PET-OMat-S (machine-learned potential) gives tetragonal CoFe2Pd2 (space group No. 107) a formation energy from the elements of -0.02 eV/atom. GGA-PBE gives trigonal ordered ZnS0.5Se0.5 (space group No. 156) a cell parameter a of 3.948 Å, a cell length c of 6.484 Å, a calculated density of 4.587 g/cm³, a mean NN distance of 2.392 Å, a smallest first-neighbour distance of sulfur of 2.360 Å and a d_max from S to its first coordination shell of 2.395 Å. vdW-DF-cx gives tetragonal Cl2F4K2Re (space group No. 123) (remark: doubtful: it includes the strain energy of another functional's geometry) a formation energy from the elements of -1.69 eV/atom. r2SCAN+rVV10 gives tetragonal Cu5O8Zn3 (space group No. 99) a magnetic moment per atom of 0.07 μB/atom. r²SCAN predicts that cubic BiSn (space group No. 221) has a formation energy from the elements of 0.23 eV/atom. GW (G₀W₀@LDA) predicts that monoclinic HfPtS4 (space group No. 10) (+2.4% (100) biaxial strain) (remark: doubtful: the step to a band edge, which was taken from another method's bands, may not hold here) has a computed Eg^dir of 1.548 eV. GGA-PBEsol predicts that ZnGe2O5 (space group Cmcm) has a calculated density of 5.584 g/cm³, a mean NN distance of 1.868 Å, a cell parameter a of 3.598 Å, a b of 9.748 Å, a cell length c of 9.857 Å and a Ge-site bond length averaged over the 6 nearest neighbours of 1.926 Å. MACE-MPA-0 (machine-learned potential) gives rhombohedral NiO9P3Rb (space group No. 146) a shear modulus (VRH average) of 29.58 GPa, an isotropic Young's modulus in the Voigt–Reuss–Hill (VRH) scheme of 70.43 GPa, an elastic stiffness coefficient c11 of 78.63 GPa, an elastic stiffness coefficient c12 of 33.13 GPa, an elastic stiffness coefficient c13 of 10.91 GPa and an elastic stiffness coefficient c33 of 76.86 GPa. GGA-PBE predicts that orthorhombic La2O7Ti2 (space group No. 36) (-1.5% (001) biaxial strain) has a reciprocal of the direction-averaged inverse hole effective mass of 3.284 m₀, a strain energy Es of 3.759 meV atom⁻¹ and a mean in-plane stress (negative in compression) of -3.027 GPa. GGA-PBE predicts that trigonal PdPtS2 (space group No. 164) has a density of states within about 0.2 eV of the Fermi energy of 0.426 states/eV per atom and an average Fermi velocity of 3.912 10⁵ m/s. PBE+D3(BJ) predicts that tsumoite (BiTe) has a cell parameter a of 4.421 Å, a cell length c of 23.72 Å, a calculated density of 8.351 g/cm³, a mean NN distance of 3.099 Å, a smallest first-neighbour distance of tellurium of 3.071 Å and a d_max from Te to its first coordination shell of 3.484 Å. In experiments on it, a = 6.47 Å (298 K) and the density is 8.16 g/cm³ (tsumoite, measured specific gravity). PBE+U predicts that MnFeIr2O6 (space group C2/m) has a formation energy from the elements of -1.14 eV/atom. GGA-PBEsol predicts that cubic ordered Mo3Ga0.5Al0.5 (space group No. 200) has a cell parameter a of 4.919 Å, a calculated density of 9.383 g/cm³ and a mean NN distance of 2.531 Å. GGA-PBE gives Ba2YNbO6 (space group Fm-3m) (+0.75% uniaxial strain along [111]) a cell parameter a of 8.513 Å, a calculated density of 5.949 g/cm³, a mean NN distance of 2.231 Å, a smallest first-neighbour distance of yttrium of 2.248 Å, a d_max from Y to its first coordination shell of 2.248 Å and an average transverse strain of -0.221 %. As measured, unstrained Ba2YNbO6 (Fm-3m) has a = 8.434 Å (295 K, powder XRD). As measured, unstrained Ba2YNbO6 (Fm-3m) has a density of 6.11 g/cm³. RPBE gives trigonal ordered CuIn0.5Al0.5O2 (space group No. 164) a mean atomic volume of 12.5 Å³ per atom. r²SCAN predicts that cubic ordered Cs0.5Rb0.5AlCl3 (space group No. 216) has a formation energy from the elements of -1.71 eV/atom. PET-MAD-S 1.6 (machine-learned potential) gives HfFeGe (space group P-62m) (-2% biaxial strain in the (10-10) plane) a strain energy Es of 11.65 meV atom⁻¹ and a mean in-plane stress (negative in compression) of -6.431 GPa. PBE+D3 predicts that trigonal BiO6SbSr (space group No. 149) (under 5 GPa pressure) (remark: doubtful) has a reciprocal of the direction-averaged inverse hole effective mass of 3.414 m₀. DFT-LDA predicts that rhombohedral CdK4P2 (space group No. 166) (remark: doubtful) has a relative permittivity εr (electronic contribution, averaged over directions) of 5.080 and a zero-frequency electronic refractive index (directional average) of 2.254. LAK predicts that B2 MnRh has a mean atomic volume of 14.7 Å³ per atom. Experimentally, MnRh (Pm-3m) has a volume of 14.20 Å³/atom (diffraction). GGA-PBEsol predicts that monoclinic Hf2N7Zr5 (space group No. 12) (C2/m ordering, 48% unlike pairs) has a computed Eg of 0.00 eV. GGA-PBE predicts that rhombohedral Ge2PbSi (space group No. 160) (+1.6% [0001] uniaxial strain) has a mean atomic volume of 27.5 Å³ per atom. SevenNet-l3i5 (machine-learned potential) predicts that monoclinic N7Ti6Zr (space group No. 12) (-1.5% (001) biaxial strain) has a strain energy Es of 7.470 meV atom⁻¹ and a mean in-plane stress (negative in compression) of -8.116 GPa. PET-OMat-S (machine-learned potential) predicts that tetragonal NbO4Sc (space group No. 115) has a mean atomic volume of 11.0 Å³ per atom. GGA-PBEsol predicts that hexagonal AgCZr2 (space group No. 194) has a cell parameter a of 3.259 Å, a cell length c of 14.63 Å, a calculated density of 7.462 g/cm³, a mean NN distance of 2.464 Å, a smallest first-neighbour distance of carbon of 2.273 Å and a d_max from C to its first coordination shell of 2.273 Å. r²SCAN gives monoclinic LaO4Ta (-0.5% [010] uniaxial strain) a reciprocal of the direction-averaged inverse hole effective mass of 1.901 m₀, a strain energy Es of 0.223 meV atom⁻¹ and a uniaxial stress σ (positive in tension) of -1.008 GPa. MACE-MPA-0 (machine-learned potential) gives tetragonal Hf2N3Nb (space group No. 139) (+1.2% [001] uniaxial strain) a mean atomic volume of 11.6 Å³ per atom. PET-OMAD-S (machine-learned potential) predicts that triclinic Al2As4Ga3InP2 (space group No. 1) (P1 ordering, 43% unlike pairs) has a formation energy from the elements of -0.35 eV/atom. GGA-PBEsol predicts that InBAsSb (space group R3m) has a computed Eg of 0.00 eV. GGA-PBE gives tetragonal AuMn2Zn (space group No. 123) (+1.5% [110] uniaxial strain) (remark: not the ground state) an average transverse strain of -0.506 %. GGA-PBEsol predicts that Heusler Fe2SnTi (-2.4% (001) biaxial strain) has a density of states within about 0.2 eV of the Fermi energy of 0.286 states/eV per atom, an average Fermi velocity of 1.680 10⁵ m/s, a strain energy Es of 20.68 meV atom⁻¹ and a mean in-plane stress (negative in compression) of -9.975 GPa. HSEsol predicts that B3AsSb2 (space group P3m1) has a computed Eg^dir of 1.127 eV.